Calculated properties

Hf2S3Te in P3m1 | HSE06 hybrid DFT | average DOS within approximately ±0.2 eV of the Fermi level 0.138 states/eV per atom
Au2Ag6Bi in Immm, at a pressure of 3 GPa | r²SCAN+SOC (remark: doubtful: the k-mesh, or the interpolation on it, may be too coarse) | average DOS within approximately ±0.2 eV of the Fermi level 0.242 states/eV per atom
Ru3MoN2 in P3m1, with the lattice vectors of Ta3MoN2 | r2SCAN meta-GGA (remark: doubtful: a control may not isolate what it is meant to, or may not be quite as described) | average DOS within approximately ±0.2 eV of the Fermi level 0.618 states/eV per atom
Mn2AlB2 MAB phase | HSE06 hybrid DFT | average DOS within approximately ±0.2 eV of the Fermi level 0.102 states/eV per atom | degree of spin polarisation around EF 99.25 % | max. atomic spin moment ms 0.625 μ_B [lab value: ordered moment = 0.71 μB (for Mn, 1.6 K, neutron powder diffraction)]
CaRuC in P4/nmm | r2SCAN meta-GGA | average DOS within approximately ±0.2 eV of the Fermi level 0.421 states/eV per atom
RuIr3 in Pm-3m, with the lattice vectors of ZrIr3 | HSE06 hybrid DFT | average DOS within approximately ±0.2 eV of the Fermi level 0.723 states/eV per atom | ⟨vF⟩ 8.075 10⁵ m/s
ZrPd5Ga in P4/mmm, ε_[001] = -1%, uniaxial | r²SCAN+SOC | average DOS within approximately ±0.2 eV of the Fermi level 0.163 states/eV per atom | strain energy per atom 0.481 meV/atom | σ (uniaxial, tension positive) -1.225 GPa
Ni4Cu3Zn in I4/mmm, -2.4% biaxial strain parallel to (100) | DFT-LDA (remark: doubtful: the average over energy may be far from the value at the Fermi level itself, and can even change the other way) | average DOS within approximately ±0.2 eV of the Fermi level 1.103 states/eV per atom
Pd6SbTe2 in I4mm, +0.5% biaxial strain parallel to (001) | HSE06 hybrid DFT | average DOS within approximately ±0.2 eV of the Fermi level 0.329 states/eV per atom | strain energy per atom 0.276 meV/atom | direction-averaged in-plane stress σip (positive for tension) 0.471 GPa
ZrS in P4/nmm, +1% uniaxial strain along [100] | DFT-LDA | average DOS within approximately ±0.2 eV of the Fermi level 0.709 states/eV per atom | ⟨vF⟩ 4.544 10⁵ m/s
TaMo8 in I4/mmm, at a pressure of 6 GPa | r2SCAN meta-GGA (remark: doubtful: the k-mesh, or the interpolation on it, may be too coarse) | average DOS within approximately ±0.2 eV of the Fermi level 0.512 states/eV per atom
Zr2Ga3 in Cmcm | r²SCAN+rVV10 | average DOS within approximately ±0.2 eV of the Fermi level 0.419 states/eV per atom
Ba2MgAgAl4 in C2/m, ε_[010] = -0.8%, uniaxial | r2SCAN meta-GGA | average DOS within approximately ±0.2 eV of the Fermi level 0.586 states/eV per atom | strain energy per atom 0.357 meV/atom | σ (uniaxial, tension positive) -0.559 GPa
FePd2Ni5 in I4/mmm, at a pressure of 1.5 GPa | DFT-LDA | average DOS within approximately ±0.2 eV of the Fermi level 0.923 states/eV per atom | degree of spin polarisation around EF -53.79 % | max. atomic spin moment ms 2.717 μ_B
Sc4Bi3Te in Cmmm | GGA-PBEsol | average DOS within approximately ±0.2 eV of the Fermi level 0.361 states/eV per atom
D1a WNi4 | HSE06 hybrid DFT | average DOS within approximately ±0.2 eV of the Fermi level 0.517 states/eV per atom
ZrHf2Al4 in I4/mmm | rSCAN | average DOS within approximately ±0.2 eV of the Fermi level 0.541 states/eV per atom
Co7Ag in Fmm2, +3% biaxial strain parallel to (001) | r²SCAN-L | average DOS within approximately ±0.2 eV of the Fermi level 0.917 states/eV per atom | degree of spin polarisation around EF -70.14 % | max. atomic spin moment ms 1.770 μ_B
C11b Cr2Al | HSE06 hybrid DFT | average DOS within approximately ±0.2 eV of the Fermi level 0.456 states/eV per atom | ⟨vF⟩ 5.011 10⁵ m/s
AgCu3 in C2/m | WC | average DOS within approximately ±0.2 eV of the Fermi level 0.298 states/eV per atom | ⟨vF⟩ 10.05 10⁵ m/s
Rb3MnH6 in Fm-3m | r²SCAN+SOC | average DOS within approximately ±0.2 eV of the Fermi level 0.644 states/eV per atom | max. atomic spin moment ms 2.281 μ_B | highest atom-resolved orbital moment mL in absolute value 0.075 μ_B
CoPtGeSi in Pmc21 | HSE06 hybrid DFT | average DOS within approximately ±0.2 eV of the Fermi level 0.114 states/eV per atom
CsTaCl3 in P63/mmc | r²SCAN+rVV10 (remark: doubtful: the k-mesh, or the interpolation on it, may be too coarse) | average DOS within approximately ±0.2 eV of the Fermi level 0.309 states/eV per atom
UNi2P2 in I4/mmm, ε_[110] = +2.25%, uniaxial | PBEsol+SOC | average DOS within approximately ±0.2 eV of the Fermi level 1.337 states/eV per atom | max. atomic spin moment ms 1.250 μ_B | highest atom-resolved orbital moment mL in absolute value 1.519 μ_B
Hf6RuGa2 in P-62m, at a pressure of 8 GPa | rMS-RPBEl | average DOS within approximately ±0.2 eV of the Fermi level 0.910 states/eV per atom
ScAgZnAl in F-43m, with the lattice vectors of ScCuZnAl | HSE12 | average DOS within approximately ±0.2 eV of the Fermi level 0.221 states/eV per atom | ⟨vF⟩ 10.52 10⁵ m/s | Voigt–Reuss–Hill shear modulus 55.76 GPa | Hill-averaged Young's modulus 147.9 GPa | C11 177.8 GPa | C12 124.5 GPa
Y3ZrRh4 in P4/mmm, +2% biaxial strain parallel to (001) | r2SCAN meta-GGA | average DOS within approximately ±0.2 eV of the Fermi level 0.579 states/eV per atom | direction-averaged in-plane stress σip (positive for tension) 3.214 GPa
CuGeIn2O5 in P3m1 | rev-vdW-DF2 | average DOS within approximately ±0.2 eV of the Fermi level 0.432 states/eV per atom
LiPtPd2 in P4/mmm | LDA+SOC | average DOS within approximately ±0.2 eV of the Fermi level 0.826 states/eV per atom | ⟨vF⟩ 3.555 10⁵ m/s
TiSe2 in P63mc, +1.6% biaxial strain parallel to (0001) | r²SCAN+D3(BJ) | average DOS within approximately ±0.2 eV of the Fermi level 0.237 states/eV per atom | strain energy per atom 4.630 meV/atom | direction-averaged in-plane stress σip (positive for tension) 2.117 GPa
Cu2Au3Sb in Cmmm | r2SCAN meta-GGA | average DOS within approximately ±0.2 eV of the Fermi level 0.295 states/eV per atom
Nb2SnS6 in C2/m | r²SCAN+rVV10 | average DOS within approximately ±0.2 eV of the Fermi level 0.431 states/eV per atom